Computed values

GeSb$_2$Se$_2$Te$_2$ in R3m, No. 160 was studied in rev-vdW-DF2, where its atomic volume equals 28.3 Å3/atom. InSe in Pnnm, No. 58 was studied in LDA (remark: doubtful: it relaxed to a cell whose proportions differ from the given one's by over 8%), where its atomic volume equals 24.7 Å3/atom. Within PBEsol, ordered Sn$_{0.0625}$Ge$_{0.0625}$Si$_{0.875}$ in R3, No. 146 is found to have an atomic volume of 18.8 Å3/atom. TiZrBa$_2$O$_6$ in Fm$\bar{3}$m, No. 225 was studied in optB88-vdW, where its atomic volume equals 13.9 Å3/atom. Within PBEsol, brookite TiO$_2$ is found to have an atomic volume of 10.7 Å3/atom. As measured, TiO2 (Pbca) has a volume of 10.72 Å³/atom (diffraction). ordered Si$_{0.25}$Ge$_{0.75}$ in P$\bar{4}$m2, No. 115 was studied in PET-OMat-S (machine-learned potential), where its atomic volume equals 22.9 Å3/atom. HgCd$_2$S$_3$ in P3m1, No. 156 was studied in Stillinger-Weber (force field), where its atomic volume equals 24.9 Å3/atom. Within MACE-MPA-0+D3(BJ) (machine-learned potential), TiZrSrBaO$_6$ in F$\bar{4}$3m, No. 216 is found to have an atomic volume of 13.6 Å3/atom. Within PET-OMat-S (machine-learned potential), CuLa$_2$O$_4$ in Fmmm, No. 69 is found to have an atomic volume of 14.6 Å3/atom. In experiments on it, the volume is 13.65 Å³/atom (diffraction). Within GFN1-xTB (tight binding), Si5C7 in Cm is found to have an atomic volume of 11.3 Å3/atom. Within PBEsol, TaBiO$_2$Se$_2$ in Pm, No. 6 is found to have an atomic volume of 20.6 Å3/atom. Within PBEsol, GaNi$_2$As in Pmn2$_1$, No. 31 is found to have an atomic volume of 13.2 Å3/atom. Within rev-vdW-DF2, ordered PtS$_{0.5}$Se$_{1.5}$ in Pm, No. 6 is found to have an atomic volume of 20.0 Å3/atom. NbTi$_2$Hf$_2$N$_5$ in Imm2, No. 44 was studied in SevenNet-0 (machine-learned potential), where its atomic volume equals 10.8 Å3/atom. Within PET-OMAD-S (machine-learned potential), Sn$_{14}$GeC in F$\bar{4}$3m, No. 216 is found to have an atomic volume of 31.0 Å3/atom. ordered Sn$_{0.75}$Ge$_{0.25}$Se in Pm$\bar{3}$m, No. 221 was studied in r2SCAN+rVV10, where its atomic volume equals 25.6 Å3/atom.